Simulation summary

Within r2SCAN+rVV10, cubic Zn₃WO₆ (Pa-3) is found to have a density of 6.62 g/cm³, an energy relative to competing phases of 77 meV/atom and a cohesive energy per atom of 4.95 eV/atom.

tetragonal Sr₁₅AcBiCr₁₅O₆₄ (P-4) was studied in r²SCAN, where its formation energy equals -2.51 eV/atom.

a trigonal Cs₂Cu₇Sb₂(0001) slab (P321) was studied in r2SCAN+rVV10, where its E_surf equals 0.16 J/m^2.

orthorhombic perovskite scandium orthoaluminate was studied in r²SCAN, where its bulk modulus B equals 229 GPa. Measurements on it find a bulk modulus of 218 GPa (isothermal equation of state from diffraction to 5.2 GPa).

hexagonal PbZr₃N₂ (P-6m2) was studied in r²SCAN, where its density equals 8.82 g/cm³, its cohesive energy per atom equals 6.17 eV/atom and its D(EF) equals 0.228 per eV per atom.

Within r²SCAN, orthorhombic AgRh₂F₇ (Imma) is found to have a density of 5.03 g/cm³, an energy relative to competing phases of 63 meV/atom and a cohesive energy per atom of 3.62 eV/atom.

Within the study of doping limits (r2SCAN, against HSE06's band edges), rhombohedral SrHgO₂ (R-3m) is found to have an upper limit of the Fermi level under n-type doping, measured down from the CBM of 0.17 eV.

Within HSE06, tetragonal Ge₇Se₁₂F₄ (P-4) is found to have a computed minimum vertical gap between the valence and conduction bands of 2.72 eV.